DFT results

1. LaNi₁₀Sc (Pmmm, no. 47): r2SCAN a-axis lattice constant 3.932 Å, b-axis length 4.817 Å, c-axis length 8.396 Å
2. As₄Ni₃PdZr₃ (Pm, no. 6): r2SCAN a-axis lattice constant 6.512 Å, b-axis length 3.856 Å, c-axis length 7.273 Å
3. AgC4N3 (Ima2): HSE06+D3 a-axis lattice constant 7.899 Å, b-axis length 10.27 Å, c-axis length 6.353 Å; vs expt.: a = 8.008, b = 10.072, c = 6.228 Å (single crystal, 250 K, single-crystal X-ray diffraction, on the paper's own axes)
4. WRu2Al (P4/mmm): r2SCAN a-axis lattice constant 2.990 Å, c-axis length 6.265 Å, density ρ 12.24 g cm⁻³, ⟨d_NN⟩ 2.611 Å, shortest interatomic contact 2.591 Å
5. chromium gallium carbide MAX phase (P6₃/mmc, no. 194), gallium-site silver, 1 in 8: PBEsol a-axis lattice constant 2.829 Å, c-axis length 12.52 Å, ⟨d⟩ from the doped site to its 12 NNs 2.763 Å, relative change in mean atomic volume 0.972 %
6. digallium pentatelluride (P1̄, no. 2): HSE06+D3 a-axis lattice constant 13.56 Å, b-axis length 4.152 Å, c-axis length 10.05 Å, density ρ 5.672 g cm⁻³, ⟨d_NN⟩ 2.658 Å, mean nearest-neighbour (NN) distance of gallium for a coordination number of 4 2.652 Å; vs expt.: Ga2Te5 (tetragonal, I4/m): density 5.85 g/cm³ (single crystal, directly measured density)
7. CdCl₆CrRb (P312, no. 149), chromium-site titanium, 1 in 6: HSE06 a-axis lattice constant 6.589 Å, c-axis length 7.288 Å, ⟨d⟩ from the doped site to its 6 NNs 2.439 Å, relative change in mean atomic volume 0.483 %
8. Na3VF6 (P21/c), Hg substituting for Na (7-fold site), 16.7% Hg: r2SCAN a-axis lattice constant 5.636 Å, b-axis length 5.752 Å, c-axis length 10.15 Å, ⟨d⟩ from the doped site to its 7 NNs 2.952 Å, relative change in mean atomic volume 8.934 %
9. BiCu₃O₄ (Pm3̄n, no. 223), oxygen-site sulfur, 1 in 16: r2SCAN a-axis lattice constant 5.762 Å, ⟨d⟩ from the doped site to its 3 NNs 2.194 Å, relative change in mean atomic volume 3.584 %
10. Fe₂Mn₃Si₃ (P6₃/mcm, no. 193): r2SCAN a-axis lattice constant 6.915 Å, c-axis length 4.701 Å; vs expt.: a = 6.853, c = 4.756 Å (hexagonal Mn5Si3-type, single crystal, 300 K, synchrotron single-crystal X-ray diffraction)
11. TiB (Pnma), Pb substituting for Ti, 6.25% Pb: r2SCAN a-axis lattice constant 6.151 Å, b-axis length 3.057 Å, c-axis length 4.600 Å, ⟨d⟩ from the doped site to its 7 NNs 2.560 Å, relative change in mean atomic volume 2.086 %
12. cobalt(II) telluride (P4/nmm, no. 129), tellurium-site bromine, 1 in 16: r2SCAN+rVV10 a-axis lattice constant 3.704 Å, c-axis length 6.035 Å, ⟨d⟩ from the doped site to its 4 NNs 2.388 Å, relative change in mean atomic volume -0.510 %
13. CoSe₂Ti₆ (P6̄2m, no. 189): r2SCAN a-axis lattice constant 6.914 Å, c-axis length 3.350 Å, density ρ 6.035 g cm⁻³, ⟨d_NN⟩ 2.544 Å, shortest interatomic contact 2.388 Å
14. AlClS (P2₁/m, no. 11), aluminum-site mercury, 1 in 8: r2SCAN+D3(BJ) a-axis lattice constant 5.342 Å, b-axis length 3.675 Å, c-axis length 7.469 Å, ⟨d⟩ from the doped site to its 4 NNs 2.627 Å, relative change in mean atomic volume 1.143 %
15. MnRh₆Ta (P4/mmm, no. 123): r2SCAN a-axis lattice constant 5.440 Å, c-axis length 3.837 Å, density ρ 12.48 g cm⁻³, ⟨d_NN⟩ 2.713 Å, mean nearest-neighbour (NN) distance of rhodium for a coordination number of 12 2.718 Å
16. B₆Co₁₂La (R3̄m, no. 166): PBEsol a-axis lattice constant 9.342 Å, c-axis length 7.352 Å; vs expt.: a = 9.53, c = 7.498 Å (SrNi12B6 type, 300 K)
17. GeMoSi₃W (P4mm, no. 99), silicon-site indium (next to 1 Ge, 4 Mo, 4 Si and 1 W), under +0.75% of biaxial strain in the (001) plane, 8.33% In: PBEsol a-axis lattice constant 3.249 Å, c-axis length 8.016 Å, ⟨d⟩ from the doped site to its 10 NNs 2.708 Å, relative change in mean atomic volume 1.537 %
18. Ga₂MgN₄Sn (I4̄2m, no. 121): r2SCAN a-axis lattice constant 4.647 Å, c-axis length 9.338 Å
19. FeLa₂LiO₆ (R3̄, no. 148), lanthanum-site titanium, 1 in 8: HSE06 (remark: not the ground state) a-axis lattice constant 5.455 Å, c-axis length 13.12 Å, ⟨d⟩ from the doped site to its 9 NNs 2.332 Å, relative change in mean atomic volume 0.783 %
20. AlCuNSr (P4/nmm, no. 129): r2SCAN a-axis lattice constant 3.763 Å, c-axis length 9.716 Å, density ρ 4.638 g cm⁻³, ⟨d_NN⟩ 2.180 Å, average nearest-neighbor distance for aluminum atoms 1.784 Å
21. HfIrRh₂ (P4/mmm, no. 123), rhodium-site platinum, 1 in 16: r2SCAN a-axis lattice constant 3.923 Å, c-axis length 3.939 Å, ⟨d⟩ from the doped site to its 12 NNs 2.790 Å, relative change in mean atomic volume 0.250 %
22. AlAu₂Sr₂ (Fdd2, no. 43): r2SCAN a-axis lattice constant 11.08 Å, b-axis length 15.82 Å, c-axis length 6.100 Å
23. AlInLa (P31m, no. 157): r2SCAN a-axis lattice constant 7.732 Å, c-axis length 4.569 Å
24. Pt8Cu (I4/mmm): r2SCAN a-axis lattice constant 8.288 Å, c-axis length 3.907 Å